{"formula": "Hf3Ti2C2N3", "sg": "R-3m", "case": "neutral N vacancy (next to 6 Hf), 40-atom cell, from the pure elements", "xc": "r2SCAN meta-GGA", "remark": "doubtful", "E_f [eV]": 3.53}
{"formula": "Zn2GeTe4(101)", "sg": "No. 121", "case": "slab thickness = 16.0 Å", "xc": "HSE06 hybrid DFT", "VBM depth below vacuum [eV]": 5.69}
{"formula": "SrAg2GaS4", "case": "(100) film, about 10 Å thick (on the ordered crystal's own axes), with Se for the outermost S", "xc": "GGA-PBEsol", "computed band-gap energy [eV]": 0.00}
{"formula": "V3PtN", "sg": "No. 221", "case": "hydrogen dopant on a nitrogen site, 1 out of 7", "xc": "r2SCAN meta-GGA", "lattice parameter a [Å]": 3.898, "average nearest-neighbor distance at the 6-coordinate dopant site [Å]": 1.895, "relative change in volume per atom [%]": -0.904}
{"formula": "H2MnOCl2", "sg": "No. 62", "experiment": "a = 9.034, b = 3.687, c = 11.536 Å (298 K, diffraction, on the paper's own axes)", "xc": "HSE06 hybrid DFT", "lattice parameter a [Å]": 9.069, "lattice parameter b [Å]": 3.733, "c [Å]": 11.72, "ρ_calc [g/cm3]": 2.408, "mean NN distance [Å]": 1.648, "minimum interatomic distance [Å]": 0.968}
{"formula": "ZrRh3B", "sg": "No. 221", "case": "palladium dopant on a rhodium site, 1 out of 24", "xc": "BLYP", "remark": "doubtful: it includes the strain energy of another functional's geometry", "substitution energy E_sub [eV]": 0.93}
{"formula": "W3MoSi8", "sg": "P4/mmm", "case": "neutral W vacancy (site 1 of 2), 48-atom cell, from the pure elements", "xc": "GGA-PBEsol", "E_f [eV]": 3.64}
{"formula": "Sr5BiAs2", "sg": "No. 140", "case": "neutral arsenic vacancy, 32-atom supercell, referenced to the pure elements", "xc": "GGA-PBEsol", "E_f [eV]": 3.35}
{"formula": "SrCa3Rh(001)", "sg": "No. 2", "case": "slab thickness = 7.0 Å", "xc": "SCAN+rVV10", "near-Fermi-level density of states (DOS, window half-width ≈ 0.2 eV) [states/eV per atom]": 0.720}
{"formula": "Rh4NiZn", "sg": "C2/m", "case": "(100) surface, 13.0 Å film", "xc": "DFT-LDA", "remark": "doubtful: it includes the strain energy of another functional's geometry", "surface energy γ [J/m²]": 2.22}
{"formula": "Ca2Pd3Pt3Al4", "sg": "No. 65", "xc": "HSE06 hybrid DFT", "average volume per atom [Å^3/atom]": 17.7}
{"formula": "Zr8Bi", "sg": "I4/mmm", "case": "(001) surface, 8.4 Å film", "xc": "HSE06 hybrid DFT", "near-Fermi-level density of states (DOS, window half-width ≈ 0.2 eV) [states/eV per atom]": 0.925}
{"formula": "TaWMo6", "sg": "P4/mmm", "case": "neutral Mo vacancy (site 1 of 3), 32-atom cell, from the pure elements", "xc": "GGA-PBEsol", "E_f [eV]": 4.02}
{"formula": "SiSe2", "sg": "P21/c", "experiment": "SiSe2 (phase not stated): formation enthalpy -177.6 kJ/mol (single crystal, 298.15 K, fluorine combustion calorimetry)", "xc": "DFT-LDA", "remark": "doubtful: it includes the strain energy of another functional's geometry", "ΔHf [eV/atom]": -0.37}
{"formula": "Zr6FeCo5", "sg": "Cmmm", "case": "(010) surface, 20.0 Å film", "xc": "r2SCAN+rVV10", "work function [eV]": 4.05}
{"formula": "Ti2NbIn", "sg": "Cmcm", "case": "(001) surface, 7.1 Å film", "xc": "AM05", "remark": "doubtful: it includes the strain energy of another functional's geometry", "surface energy γ [J/m²]": 2.07}
{"formula": "Sr2CuO3", "sg": "Immm", "experiment": "optical gap 1.5 eV (roughly, the absorption edge, at an unstated temperature)", "xc": "HSE12s", "remark": "doubtful: a missing or small moment may come from starting with too little spin, or none", "computed band-gap energy [eV]": 0.00}
{"formula": "Pd6Au2Ag", "sg": "No. 12", "case": "neutral silver vacancy, 36-atom supercell, referenced to the pure elements", "xc": "optB88-vdW", "remark": "doubtful: it includes the strain energy of another functional's geometry", "E_f [eV]": 1.09}
{"formula": "delta′-Ti2N", "xc": "WC", "near-Fermi-level density of states (DOS, window half-width ≈ 0.4 eV) [states/eV per atom]": 0.486}
{"formula": "Ti5AlPb2(101)", "sg": "No. 140", "case": "slab thickness = 6.9 Å", "xc": "HISS", "computed band-gap energy [eV]": 0.00}
{"formula": "CsCo2P2(100)", "sg": "No. 139", "case": "slab thickness = 5.5 Å", "xc": "r2SCAN meta-GGA", "surface energy γ [J/m²]": 1.11}
{"formula": "AuAlClBr3", "case": "Se substituting for Br (site 2 of 3) in a sheet, 1 in 18", "xc": "r2SCAN meta-GGA", "remark": "doubtful", "electron affinity [eV]": 5.92}
{"formula": "Pd7AlGe2", "sg": "No. 139", "case": "neutral aluminum-on-germanium antisite, supercell of 30 atoms", "xc": "r2SCAN meta-GGA", "avg. 1NN radial relaxation around the defect (+ outward, − inward) [Å]": 0.004, "maximum host-atom displacement [Å]": 0.050}
{"formula": "Ti3Pt2PdZn2Al(010)", "sg": "No. 38", "case": "slab thickness = 6.4 Å", "xc": "DFT-LDA", "remark": "doubtful: it includes the strain energy of another functional's geometry", "surface energy γ [J/m²]": 2.75}